Q: What does mTASK give for BaSrNb4O12 (P2/m)?
A: The effective mass of electrons is 0.86 m_0.

Task: estimate the DFT-r2SCAN result for Ti2Zr4O3 (C2/m).
Answer: formation energy per atom -1.9 eV atom⁻¹

Q: What does r2SCAN+SOC give for TaPbSe2 (P-6m2)?
A: The mean atomic volume is 25 Å³ per atom.
When it is measured, the volume is 23.96 Å³/atom (diffraction).

Task: estimate the DFT-r2SCAN result for HfTi5N6 (P-3m1).
Answer: density of states within about 0.4 eV of the Fermi energy 0.388 states/eV per atom

Q: What does SOGGA give for RuPbTeO6 (P312)?
A: The total magnetic moment per atom is 0.2 μB per atom.

Task: estimate the DSH result for FeYB2O6 (R-3) (remark: not the ground state).
Answer: largest atomic spin magnetic moment 4.438 μB

Task: estimate the optB88-vdW result for NbIrSi (F-43m).
Answer: mean atomic volume 18 Å³ per atom
Experiment gives NbIrSi (Pnma) a volume of 14.76 Å³/atom (diffraction).

Q: What does DFT-PBEsol give for NbYSe4 (C2/c) ((010) biaxial strain, ε = +1%)?
A: The mean atomic volume is 24 Å³ per atom.

Task: estimate the DFT-HSE06 result for ScAg2CsP2O8 (P-3m1) (same cell size and shape as CsK2ScP2O8).
Answer: minimum optical phonon frequency ω_min at the Γ point (imaginary modes negative) -149.0 cm⁻¹

Q: What does DFT (LDA) give for scandium(III) sulfide (P2_1/m) (remark: doubtful: it includes the strain energy of another functional's geometry)?
A: The formation energy per atom is -2.0 eV atom⁻¹.
Experimentally, Sc2S3 (Fddd) has a formation enthalpy of -1171.5 kJ/mol (298 K).

Q: What does DFT-HSE06 give for HfHgO3 (R-3c)?
A: The formation energy per atom is -2.2 eV atom⁻¹.

Task: estimate the vdW-DF result for Ag5La (F-43m) (remark: without LO-TO splitting).
Answer: highest phonon wavenumber at q = 0 (without LO–TO splitting) 215 cm⁻¹

Q: What does SOGGA give for AlIrS (Pmn2_1) (remark: doubtful)?
A: The total (electronic + ionic) dielectric constant is 26.

Q: What does DFT-r2SCAN give for In4P2AsSb (R3m) (remark: without LO-TO splitting)?
A: The highest phonon wavenumber at q = 0 (without LO–TO splitting) is 319 cm⁻¹.

Q: What does DFT-HSE06 give for pyrochlore lutetium titanate (under an applied pressure of 4.5 GPa)?
A: The calculated minimum direct band gap is 4.371 eV.

Q: What does optB88-vdW give for MgHgZn2Se4 (R3m) (on the lattice of MgHgZn2S4)?
A: The calculated band gap is 0.6 eV.

Task: estimate the PET-OMAD-S (machine-learned potential) result for antiperovskite Sr3SnO (Pm-3m).
Answer: Poisson's ratio (Hill) 0.200, aggregate compressional wave velocity V_P 4.375 km s⁻¹, shear sound speed (polycrystalline) 2.678 km s⁻¹ and Θ_D (elastic) 295.7 K

Q: What does DFT-r2SCAN give for hafnium monosilicide (Cmcm)?
A: The formation energy per atom is -0.9 eV atom⁻¹.
Measurements on HfSi (Pnma) find a formation enthalpy of -0.737 eV/atom (298 K).

Task: estimate the QSGW result for PbZnF6 (R-3).
Answer: calculated minimum direct band gap 7.709 eV

Task: estimate the PET-MAD-S 1.6 (machine-learned potential) result for YAu2Si2 (I4/mmm).
Answer: formation energy per atom -0.6 eV atom⁻¹

Q: What does AM05 give for tin diselenide (I-42d)?
A: The mean atomic volume is 33 Å³ per atom.
Measurements on SnSe2 (P-3m1) find a volume of 25.64 Å³/atom (diffraction).

Q: What does BEEF-vdW give for Al5N2As3 (R3m)?
A: The formation energy per atom is -0.4 eV atom⁻¹.

Task: estimate the DD-RSH-CAM result for Li2PbF6 (P-31m).
Answer: calculated minimum direct band gap 9.101 eV

Q: What does DFT-HSE06 give for K3H2F (I4/mmm)?
A: The effective mass of electrons is 0.80 m_0.